At the WC level, a (110)-oriented surface of cubic CoAgAl2 intermetallic (space group Fm-3m) (t_film = 6.4 Å) shows a calculated bandgap energy of 0.00 eV. According to LDA (VWN), a neutral vacancy on the cobalt sublattice in cubic Sc2CoGa intermetallic (space group Fm-3m) (cell size N_atoms = 32) (remark: not the ground state) has an average DOS within approximately ±0.4 eV of the Fermi level of 0.721 states/eV per atom, a spin polarisation in the vicinity of the Fermi level of 0.66 %, a net magnetic moment of the simulation cell (spin only) of 1.734 Bohr magnetons and a maximum local spin moment of 1.234 Bohr magnetons. According to r²SCAN+rVV10, a (11-20)-oriented surface of rhombohedral ScCu4P2 (scandium copper phosphide) (space group R-3m) (t_film = 3.9 Å) has a surface energy per unit area of 1.33 J m⁻². At the HISS level, a (11-20)-oriented surface of rhombohedral Ba2RhNi intermetallic (space group R3m) (t_film = 4.2 Å) shows a magnetic moment of 0.23 μB/atom. According to optB88-vdW, the (11-20) surface of Ir3Co (space group P-6m2) (5.4 Å film) (remark: doubtful: it includes the strain energy of another functional's geometry) has a surface energy per unit area of 3.52 J m⁻². At the BLYP level, a neutral vacancy on the palladium sublattice in tetragonal SrPd2Au4 intermetallic (space group I4/mmm) (supercell size: 28 atoms, reference: pure elements) (remark: doubtful: it includes the strain energy of another functional's geometry) shows an energy of formation of 0.83 eV. At the PET-OMAD-S (machine-learned potential) level, a neutral La vacancy (next to 5 Ge and 2 Pd) in La3PdGe3 (space group Imm2) (35-atom cell, from the pure elements) shows an energy of formation of 2.70 eV. According to DFT (PBEsol), the (110) surface of Ba3Pd2Ge4 (space group C2/m) (15.9 Å film) has a workfunction of 3.09 eV. At the hybrid DFT (HSE06) level, rhombohedral Cd3HgS2Se2 (space group R3m) shows a calculated lowest direct bandgap of 1.114 eV. According to DFT (r2SCAN), a (110)-oriented surface of tetragonal C2HfN2Ti3 (space group P4mm) (t_film = 8.7 Å) has a surface energy per unit area of 1.40 J m⁻². At the hybrid DFT (HSE06) level, rock-salt SnTe (space group Fm-3m) shows a calculated bandgap energy of 0.41 eV. When SnTe (Fm-3m) is measured, the band gap is 0.3 eV (0 K). At the DFT (LDA) level, a neutral vacancy on the germanium sublattice in tetragonal SrNiSn2Ge (strontium nickel tin germanide) (space group I4mm) (supercell size: 25 atoms, reference: pure elements) (remark: doubtful: it includes the strain energy of another functional's geometry) shows an energy of formation of 1.53 eV. At the DFT (r2SCAN) level, orthorhombic Al3Ge2Mn3Si (space group Fmm2) shows a modulus of rigidity (Hill average) of 136.0 GPa, an aggregate Young's modulus Y (VRH) of 323.9 GPa, an excess enthalpy over a mechanical mixture of I4mm MnAlSi and I4mm MnAlGe of 7.973 meV per atom, a ν_VRH of 0.191, a longitudinal wave speed c_L in a polycrystal of 7.572 km/s and a polycrystalline transverse sound velocity of 4.680 km/s. According to DFT (PBEsol), Cs3ScF6 (space group Fm-3m) has an enthalpy of formation of -3.30 eV per atom. According to BEEF-vdW, gold on the palladium site (site 3 of 3) in tetragonal Sr2Pd4Sn3As (strontium palladium tin arsenide) (space group P-4m2) (site fraction 1/16) has an average DOS within approximately ±0.4 eV of the Fermi level of 0.486 states/eV per atom. According to vdW-DF3-opt2, a neutral vacancy on the molybdenum sublattice (site 1 of 6) in orthorhombic TiNbMo14 intermetallic (space group Cmmm) (cell size N_atoms = 32) has an average DOS within approximately ±0.4 eV of the Fermi level of 0.712 states/eV per atom. According to mBEEF, a (100)-oriented surface of monoclinic Pt2Ag intermetallic (space group P21/m) (t_film = 8.1 Å) has a workfunction of 4.85 eV. According to rev-vdW-DF2, ZrTiI5Br (space group Cm) has an enthalpy of formation of -1.29 eV per atom. According to hybrid DFT (HSE06), a (10-11)-oriented surface of rhombohedral Ir4Rh intermetallic (space group R-3m) (t_film = 7.0 Å) has a workfunction of 5.20 eV. According to DFT (PBEsol), a film with its surfaces parallel to the (100) planes of TaVMo intermetallic (roughly 8 angstroms thick, using the ordered phase's crystallographic axes) has a calculated bandgap energy of 0.00 eV. According to DFT (LDA), arsenic on the sulfur site (site 5 of 10) in rhombohedral ordered W0.8Mo0.2S2 (space group R3m) (site fraction 1/30) (remark: doubtful: it includes the strain energy of another functional's geometry) has a substitutional energy of 2.18 eV. According to DFT (PBEsol), a (001)-oriented surface of monoclinic MgHf2S4 (magnesium hafnium sulfide) (space group C2/m) (t_film = 5.5 Å) has a calculated bandgap energy of 0.00 eV. According to hybrid DFT (HSE06), a neutral vacancy on the zirconium sublattice in orthorhombic Cs2ZrO3 (cesium zirconium oxide) (space group Cmcm) (supercell size: 36 atoms, reference: pure elements) (remark: doubtful: it includes the strain energy of another functional's geometry) has an energy of formation of 16.19 eV. According to DFT (LDA), P substituting for Se (site 2 of 3) in Pt5Se6Te4 (space group P-1) (1 in 12) has an average DOS within approximately ±0.4 eV of the Fermi level of 0.350 states/eV per atom. At the hybrid DFT (HSE06) level, K2VCl3F (space group Immm) (remark: not the ground state) shows a magnetic moment of 0.43 μB/atom. At the hybrid DFT (HSE06) level, monoclinic AsMgNi5P (space group C2/c) shows a calculated bandgap energy of 0.00 eV. At the HSE12s level, the (11-20) surface of Nb4AlC2As (space group P-6m2) (6.4 Å film) shows a calculated bandgap energy of 0.00 eV. At the MACE-MPA-0 (machine-learned potential) level, a neutral Au vacancy in Cs3Au2I (space group P4/mmm) (24-atom cell, from the pure elements) shows an energy of formation of 0.71 eV. At the DFT (PBEsol) level, a (100)-oriented surface of tetragonal As2In5PSb2 (space group I-4m2) (t_film = 6.6 Å) shows a VBM depth below vacuum of 4.60 eV. According to hybrid DFT (HSE06), a neutral vacancy on the arsenic sublattice (site 2 of 5) in rhombohedral As5GaIn6N2 (space group R3m) (cell size N_atoms = 42) has an average DOS within approximately ±0.4 eV of the Fermi level of 0.085 states/eV per atom. At the DFT (PBEsol) level, tin on the antimony site in triclinic Ba3Cs2Cu2S10Sb2 (space group P-1) (site fraction 1/4) shows a substitutional energy of 0.22 eV. According to DFT (PBEsol), AlB2-type B2Tb has an average DOS within approximately ±0.2 eV of the Fermi level of 1.429 states/eV per atom, an average Fermi velocity of 1.423 10⁵ m/s, a spin polarisation in the vicinity of the Fermi level of -77.14 % and a maximum local spin moment of 6.107 Bohr magnetons. Experiment gives it an ordered moment of 8.3 μB (for Tb, 5 K, neutron powder diffraction).